* PdAg3 (P-6m2): r²SCAN lattice constant a 2.852 angstrom, cell length c 9.465 angstrom, density 10.71 g/cc, avg. NN distance r$_{NN}$ 2.841 angstrom, min. internuclear distance 2.838 angstrom
* rutile MoO$_{2}$, In replacing Mo, 1 in 8: GGA-PBE lattice constant a 4.709 angstrom, cell length c 3.193 angstrom, average distance from the impurity site to the 6 nearest atoms 2.185 angstrom, relative change in mean atomic volume 1.470 %
* Ti3NbCN3 (R3m), Bi substituting for Ti (site 1 of 3), 1 in 12: GGA-PBEsol lattice constant a 3.067 angstrom, cell length c 30.02 angstrom, average distance from the impurity site to the 6 nearest atoms 2.297 angstrom, relative change in mean atomic volume 4.450 %
* rhombohedral PdNi (R-3m), Zn replacing Ni, 1 in 16: GGA-PBEsol lattice constant a 2.659 angstrom, cell length c 12.52 angstrom, average distance from the impurity site to the 12 nearest atoms 2.655 angstrom, relative change in mean atomic volume 0.553 %
* trigonal Pb$_{3}$SiGe$_{2}$C$_{6}$ (P31m): GGA-PBE lattice constant a 6.011 angstrom, cell length c 5.773 angstrom
* trigonal InAl$_{2}$Sb$_{3}$ (P3m1): GGA-PBEsol lattice constant a 4.446 angstrom, cell length c 10.87 angstrom
* rorisite (CaFCl) (P4/nmm): GGA-PBE lattice constant a 3.906 angstrom, cell length c 6.965 angstrom, density 2.954 g/cc, avg. NN distance r$_{NN}$ 2.574 angstrom, mean Ca–neighbor distance (4 nearest neighbors) 2.370 angstrom; vs experiment: a = 3.89, c = 6.81 Å (X-ray diffraction)
* rhombohedral ordered SnS$_{0.5}$Te$_{0.5}$ (R-3m): GGA-PBEsol lattice constant a 4.256 angstrom, cell length c 20.62 angstrom, density 6.117 g/cc, avg. NN distance r$_{NN}$ 2.947 angstrom, min. internuclear distance 2.892 angstrom
* In5GaAs6 (P-4m2), Zn substituting for Ga, 1 in 4: r²SCAN lattice constant a 4.286 angstrom, cell length c 17.95 angstrom, average distance from the impurity site to the 4 nearest atoms 2.497 angstrom, relative change in mean atomic volume -0.156 %
* cubic EuTiO$_{3}$: GGA-PBEsol lattice constant a 3.879 angstrom, density 7.052 g/cc, avg. NN distance r$_{NN}$ 2.100 angstrom, mean Eu–neighbor distance (12 nearest neighbors) 2.743 angstrom; vs experiment: a = 3.905 Å (cubic perovskite), density = 6.952 g/cm³ (perovskite type, X-ray cell volume)
* In2GaPAs2 (I-4m2): GGA-PBE lattice constant a 4.212 angstrom, cell length c 17.98 angstrom, density 5.000 g/cc, avg. NN distance r$_{NN}$ 2.551 angstrom, mean P–neighbor distance (4 nearest neighbors) 2.583 angstrom
* tetragonal Mn$_{2}$AgAl (P4/mmm), Cu replacing Mn, 12.5% Cu: DFT-LDA (remark: not the ground state) lattice constant a 2.702 angstrom, cell length c 7.253 angstrom, average distance from the impurity site to the 12 nearest atoms 2.664 angstrom, relative change in mean atomic volume 0.170 %
* orthorhombic ordered WGe$_{0.5}$Si$_{1.5}$ (Cmmm), Nb replacing W (next to 10 Si), 1 in 8: GGA-PBEsol lattice constant a 6.467 angstrom, b-axis length 15.89 angstrom, cell length c 3.238 angstrom, average distance from the impurity site to the 10 nearest atoms 2.629 angstrom, relative change in mean atomic volume 0.897 %
* tetragonal CsAg$_{2}$In$_{2}$As$_{3}$ (P-4m2), under -0.75% of biaxial strain in the (001) plane: GGA-PBEsol lattice constant a 4.381 angstrom, cell length c 10.77 angstrom
* polar orthorhombic ZrO$_{2}$: GGA-PBEsol lattice constant a 5.258 angstrom, b-axis length 5.054 angstrom, cell length c 5.074 angstrom, density 6.070 g/cc, avg. NN distance r$_{NN}$ 2.068 angstrom, min. internuclear distance 2.037 angstrom; vs experiment: a = 5.26, b = 5.068, c = 5.077 Å (diffraction, on the paper's own axes); ZrO2 (monoclinic, P21/c): density = 5.7 g/cm³
* orthorhombic ordered Al$_{0.5}$Ga$_{0.5}$H$_{3}$ (Imma): GGA-PBE lattice constant a 6.478 angstrom, b-axis length 6.561 angstrom, cell length c 9.241 angstrom
* hexagonal Ti$_{2}$CS (P6$_{3}$/mmc): GGA-PBEsol lattice constant a 3.165 angstrom, cell length c 11.14 angstrom, density 4.802 g/cc, avg. NN distance r$_{NN}$ 2.224 angstrom, min. internuclear distance 2.139 angstrom; vs experiment: a = 3.21, c = 11.2 Å (hexagonal), density = 4.62 g/cm³ (theoretical density from lattice parameters)
* Zn4SeS3 (P-43m), Mg substituting for Zn, 1 in 16: GGA-PBEsol lattice constant a 5.446 angstrom, average distance from the impurity site to the 4 nearest atoms 2.448 angstrom, relative change in mean atomic volume 0.975 %
* Zn3SSe2 (P63mc): GGA-PBE lattice constant a 3.982 angstrom, cell length c 19.62 angstrom
* MgSnBi2 (#160): GGA-PBE lattice constant a 4.848 angstrom, cell length c 22.67 angstrom, density 6.056 g/cc, avg. NN distance r$_{NN}$ 2.904 angstrom, min. internuclear distance 2.819 angstrom
* hexagonal TiSiO$_{4}$ (P-6m2): GGA-PBE lattice constant a 5.628 angstrom, cell length c 9.141 angstrom
* bcc Fe (Im-3m), Ni substituting for Fe, 3.12% Ni: GGA-PBE lattice constant a 2.837 angstrom, average distance from the impurity site to the 8 nearest atoms 2.466 angstrom, relative change in mean atomic volume 0.607 %
* WO3 (Pm-3m): GGA-PBEsol lattice constant a 3.794 angstrom; vs experiment: a = 3.772 Å (powder)
* trigonal In$_{2}$NAs (P3m1): GGA-PBE lattice constant a 3.929 angstrom, cell length c 6.663 angstrom